Computed values

Within hybrid DFT (HSE06), NaSrPbNbO6 in F-43m is found to have an electron effective mass of 0.30 m_e.

Within DFT (PBEsol), IrNi3Cu4 in Cmm2 is found to have a volume of 11.4 Å³/atom.

Within CHGNet 0.3.0 (machine-learned potential), ordered InGaSn0.5Ge0.5Se3 in Amm2 (+2.25% biaxial strain in the (001) plane, other dimensions held) is found to have an energy relative to the unstrained cell of 7.806 meV/atom and a mean in-plane stress, positive in tension of 2.116 GPa.

Sc4Ir2Mg in R-3m was studied in N12, where its density of states within about 0.2 eV of the Fermi level equals 0.892 states/eV per atom.

Pd4Te3SeBr8 in Cm was studied in HSE06+D3(BJ), where its calculated smallest direct gap equals 1.328 eV.

CoAl2Si2 in C2/m was studied in DFT (r2SCAN), where its formation energy equals -0.22 eV/atom.

Within HSE06+D3(BJ), C4H5N3O5 in P-1 (-1.2% biaxial strain in the (001) plane) (remark: doubtful) is found to have an electron effective mass of 3.70 m_e.

Within PBEsol+DMFT, BaMnP in P4/nmm is found to have a largest lasting moment of a d shell in the paramagnet of 1.629 μB, a largest instantaneous moment of a d shell of 2.444 μB and a mass enhancement of the quasiparticles of 3.226.

Within DFT (r2SCAN), TiTaNb2W4 in C2/m is found to have a formation energy of -0.03 eV/atom.

SrYMg4Ir2 in Amm2 was studied in MACE-MPA-0 (machine-learned potential), where its bulk modulus equals 57 GPa.

Within G0W0+BSE, sulfur dioxide (SO2) in Aea2 is found to have a binding energy of the lowest direct exciton of 4.112 eV, an energy of the lowest bright exciton of 3.534 eV and a refractive index at 589 nm with excitons of 1.516. In experiments on SO2 (Aea2), the refractive index is 1.48 (film, at 670 nm, 85 K, two-angle laser interferometry).

Within DFT (PBEsol), Y2PdMn3Ga4 in P-4m2 is found to have a transverse speed of sound in a polycrystal of 2.173 km/s and an elastic Debye temperature of 280.2 K.

Within HSE06+D3(BJ), Ti3S4Te2 in P3m1 is found to have a calculated band gap of 0.00 eV.

WVSTe3 in P3m1 (spins ferromagnetic) was studied in r2SCAN+rVV10, where its formation energy equals -0.40 eV/atom.

Within DFT (PBEsol), UCo2Ni2Sn in Imm2 (+2.4% biaxial strain in the (100) plane) is found to have an energy relative to the unstrained cell of 11.79 meV/atom and a mean in-plane stress, positive in tension of 5.688 GPa.

Within DFT (r2SCAN), Mg4Ta2O9 in P321 is found to have a calculated smallest direct gap of 1.414 eV.

CuGaSTe in Cc was studied in hybrid DFT (HSE06), where its transverse speed of sound in a polycrystal equals 2.438 km/s and its elastic Debye temperature equals 284.8 K.

1T-palladium diselenide (started as C2/m) was studied in BLYP (remark: doubtful: it includes the strain energy of another functional's geometry), where its energy relative to the Pnnm structure equals -12.86 meV/atom.

Within hybrid DFT (HSE06), ordered Mg0.25Zn0.25Hg0.5Se0.25Te0.75 in Pm is found to have a density of 6.287 g/cm³ and a mean distance to the nearest neighbour of 2.664 Å.

Ti2Ta3Hf3 in Immm was studied in DFT (r2SCAN), where its formation energy equals 0.18 eV/atom.

ordered Sr2Ag3Al0.5Ga0.5 in Fmm2 was studied in DFT (PBEsol), where its density of states within about 0.4 eV of the Fermi level equals 0.556 states/eV per atom.

Within r2SCAN+rVV10, SnBiSe3 in R-3 (-0.8% biaxial strain in the (0001) plane) is found to have a calculated band gap of 0.44 eV.

Mn3Al2Ge in Cmmm was studied in LDA (VWN), where its density of states within about 0.2 eV of the Fermi level equals 0.608 states/eV per atom, its spin polarisation near the Fermi level equals -42.71 % and its largest spin moment on one atom equals 2.123 μB.

Within PET-OMat-S+D3(BJ) (machine-learned potential), P2TeSeS in C2/m (remark: without LO-TO splitting) is found to have a highest zone-center phonon of 420 cm-1.

Fe5Co2Pt in R3m (+1.5% biaxial strain in the (0001) plane) was studied in EAM (force field), where its volume equals 11.7 Å³/atom.

Ga4N2PAs in Cm (+1.12% shear strain between [010] and [100]) was studied in DFT (r2SCAN), where its density of states within about 0.2 eV of the Fermi level equals 0.088 states/eV per atom, its energy relative to the unstrained cell equals 0.358 meV/atom and its shear stress equals 0.615 GPa.

Within rVV10, C3H5N9 in P-1 (-2% biaxial strain in the (001) plane) (remark: doubtful) is found to have a hole mass (harmonic mean over directions) of 5.354 m_e.

Within MS0, Mo2GaC in P-6m2 (+2.25% shear strain between [1-100] and [11-20]) is found to have a mean Fermi velocity of 3.847 10⁵ m/s.

langasite-type Ca3Al3Si2TaO14 was studied in MACE-MPA-0 (machine-learned potential), where its elastic constant C44 equals 41.64 GPa, its Poisson's ratio (Hill average) equals 0.312, its longitudinal speed of sound in a polycrystal equals 6.388 km/s, its transverse speed of sound in a polycrystal equals 3.338 km/s and its elastic Debye temperature equals 481.1 K.

Within DFT (r2SCAN), CoNi in Pmma (at 20 GPa) is found to have a density of states within about 0.2 eV of the Fermi level of 0.650 states/eV per atom, a mean Fermi velocity of 3.836 10⁵ m/s, a spin polarisation near the Fermi level of -61.56 %, a largest spin moment on one atom of 1.958 μB and an orbital moment of the most magnetic element of 0.069 μB. As measured, CoNi (alloy, Fm-3m) at ambient pressure has an ordered moment of 1.8 μB (for Co, neutron diffuse scattering).

Within DFT (LDA), GaSCl in Amm2 (+1.5% biaxial strain in the (001) plane) is found to have an electron effective mass of 0.35 m_e.

LiP3O8 in C2/m was studied in DFT (PBEsol), where its refractive index at 193 nm equals 1.965, its extinction coefficient at 193 nm equals 0.136 and its long-wavelength refractive index (mean over directions) equals 1.625.